{"compound": "Bi3Ca", "space_group": "Pm-3m", "method": "PBEsol", "remark": "doubtful", "density of electronic states g(E) within roughly 0.2 eV on either side of the Fermi level [states/eV per atom]": 0.450, "average v_F [10⁵ m/s]": 9.776}
{"compound": "Sb (elemental antimony)", "space_group": "I4_1/amd", "method": "LDA", "volume [Å³ per atom]": 27.7, "measured": "Sb (R-3m): volume 30.20 Å³/atom (diffraction)"}